DFT results

We ran PBEsol on GaN (space group Fm-3m) (on the lattice of AlN) and found that its calculated band gap is 1.38 eV. Measurements on unstrained GaN (2H, P63mc) find a band gap of 3.44 eV (direct). We ran HSE06@PBE on 2H-SnS2 (space group P-3m1) (+3% biaxial strain in the (0001) plane, other dimensions held) and found that its calculated smallest direct gap is 1.943 eV. Experiment gives unstrained SnS2 (P-3m1) a smallest direct gap of 2.88 eV (optical measurement). When Al4As3N (space group P-43m) is calculated with PBEsol, the volume is 18.9 Å³ per atom. When Ni2AlAs (space group Pmc21) is calculated with PW91, the density of states within about 0.2 eV of the Fermi level is 0.382 states/eV per atom. When Sn4S5Se2Te (space group Cm) is calculated with LDA, the density of states within about 0.4 eV of the Fermi level is 0.160 states/eV per atom. When silica (space group P6222) (-2.25% uniaxial deformation along [0001]) is calculated with PBE, the energy relative to the unstrained cell is 2.152 meV/atom and the uniaxial stress, positive in tension is -2.135 GPa. We ran PBE on YMn2Ge2C (space group P4/mmm) (spins alternating (001) planes) and found that its magnetic moment is 0.00 μB per atom. When copper gallium oxide (space group I4mm) is calculated with r²SCAN+D3(BJ)-ATM, the density of states within about 0.2 eV of the Fermi level is 0.473 states/eV per atom and the mean Fermi velocity is 3.548 10⁵ m/s. We ran PBE on SrMnIn2 (space group I4/mmm) (remark: not the ground state) and found that its density is 5.584 g/cm³, its mean distance to the nearest neighbour is 3.111 Å, its lattice constant a is 4.805 Å, its lattice constant c is 19.18 Å and its mean distance from the In site to its 4 nearest neighbours is 3.121 Å. We ran PW91 on AlB2P3 (space group P3m1) (uniaxially strained by +1% along [0001], zero transverse strain) (remark: doubtful: the gap is so narrow that the bands may be crossed or inverted) and found that its calculated smallest direct gap is 1.447 eV. When Pb2SnTiO6 (space group Fm-3m) ((001) plane strained biaxially by -1.5%) is calculated with PBEsol, the hole mass (harmonic mean over directions) is 0.484 m_e, the energy relative to the unstrained cell is 6.271 meV/atom and the mean in-plane stress, positive in tension is -5.279 GPa. When GaAlO3 (space group R3c) is calculated with PW91, the electron effective mass is 0.35 electron masses. When α-tungsten is calculated with PBEsol, the elastic constant C44 is 146.7 GPa, the Poisson's ratio (Hill average) is 0.299, the longitudinal speed of sound in a polycrystal is 5.266 km/s, the transverse speed of sound in a polycrystal is 2.820 km/s and the elastic Debye temperature is 375.9 K. In the lab, it shows a C44 of 161 GPa (bcc, single crystal, 298 K), a Poisson's ratio of 0.28 (wire), a longitudinal speed of sound of 5410 m/s, or 5.41 km/s (polycrystal, drawn), a transverse speed of sound of 2870 m/s (bcc) and a Debye temperature of 383 K (calorimetric, low-temperature limit). We ran r2SCAN on chromium antimonate (space group Cmcm) (remark: not the ground state) and found that its formation energy is -1.70 eV per atom. We ran vdW-DF on Hf3GeO8 (space group P-43m) and found that its electron effective mass is 1.56 electron masses. We ran PBE on sphalerite (zinc sulfide) ((001) plane strained biaxially by +1.2%) (remark: without LO-TO splitting) and found that its highest zone-center phonon is 256 cm⁻¹. Experiment gives unstrained ZnS (F-43m) a highest zone-centre phonon of 277.5 cm⁻¹ (16 K, Raman scattering). We ran r2SCAN on ordered Mg0.375Zn0.625O (space group Pm) and found that its shortest distance from O to its first shell of neighbours is 1.955 Å and its longest distance from O to its first shell of neighbours is 1.990 Å. When In2Ga2SeTe3 (space group Fmm2) (+2.4% biaxial strain in the (001) plane, other dimensions held) is calculated with PET-OMAD-S (machine-learned potential), the lowest optical phonon at the zone centre (negative if imaginary) is -28.44 cm⁻¹. When hexagonal-diamond germanium is calculated with LAK, the volume is 24.1 Å³ per atom. Measurements on Ge (Fd-3m) find a volume of 22.63 Å³/atom (diffraction). We ran rVV10 on Al2NCl (space group P3m1) (on the lattice of Ga2NCl) and found that its calculated band gap is 0.00 eV. When Sr2TiSnO6 (space group I4/m) (+3% uniaxial deformation along [110]) is calculated with PBE, the lattice constant c is 8.049 Å, the density is 5.512 g/cm³, the mean distance to the nearest neighbour is 2.122 Å, the shortest distance from Sr to its first shell of neighbours is 2.638 Å, the longest distance from Sr to its first shell of neighbours is 3.125 Å and the mean transverse strain is -0.672 %. When PtCo3SiGe3 (space group Pm) is calculated with SevenNet-l3i5 (machine-learned potential), the formation energy is -0.35 eV per atom. When Zn5In3 (space group P3m1) is calculated with PET-OMat-S (machine-learned potential) (remark: doubtful: it relaxed to a cell whose proportions differ from the given one's by over 8%; without LO-TO splitting), the highest zone-center phonon is 179 cm⁻¹. When W3ZrSi5 (space group Cm) is calculated with SevenNet-l3i5 (machine-learned potential), the volume is 15.1 Å³ per atom.